Compound; Symmetry; expt.; Functional; Remark; Magnetization M [μ_B/atom]
Sn3Y5; P6_3/mcm; -; HSE06 hybrid DFT; -; 0.00
B2 RuHf; -; -; GGA-PBE; -; 0.00
Os4LaSb12; Im-3; -; r2SCAN+rVV10; -; 0.00
EuVO4; I41/amd; -; HSE06+D3; -; 1.00
Co2B; I4/mcm; net moment 0.54 μB/atom (at a low temperature, by magnetometry, on a single crystal); vdW-DF-cx; -; 0.63
CrAs; Pnma; CrAs (zincblende, F-43m): saturation moment per atom 1.5 μB (film, 300 K, epitaxial on GaAs(001), field in plane, SQUID magnetometry); RPBE; in its own antiferromagnetic order; 0.00
CuCa2O3; Immm; -; SCAN; in its own antiferromagnetic order; 0.00
C40 VSi2; -; -; vdW-DF2; -; 0.00
Cr23C6; Fm-3m; -; r2SCAN0; -; 0.14
SrFe2As2; I4/mmm; -; B3LYP; in its own antiferromagnetic order; 0.00
AlTi2C MAX phase; -; -; revPBE+D3; -; 0.00
MnI2; P-3m1; -; GGA-PBE; in its own antiferromagnetic order; 0.00
D022 Ni3V; -; -; revPBE+D3; -; 0.00
Fe2YbO4; R-3m; -; BLYP; -; 0.07
tetragonal V5Si3; -; -; HSE06+D3; -; 0.00
YGa; Cmcm; -; r2SCAN meta-GGA; -; 0.13
hcp Y; P6_3/mmc; -; rVV10; -; 0.00
L10 RhTi; -; -; revPBE; -; 0.00
C14 Fe2Sc; -; net moment 0.967 μB/atom (at 4.2 K, by magnetometry); r2SCAN+D3; -; 1.13
IrEuGe3; I4mm; saturation moment per atom 1.4 μB (single crystal, in a saturating field, high-field magnetization); GGA-PBE; in its own antiferromagnetic order; 0.00
Pd; Fm-3m; -; HSEsol; -; 0.48
orthorhombic IrSi; -; -; optB86b-vdW; -; 0.00
Ni2SiO4; Fd-3m; -; GGA-PBEsol; in its own antiferromagnetic order; 0.00
GaZr2; I4/mcm; -; revTPSS; -; 0.00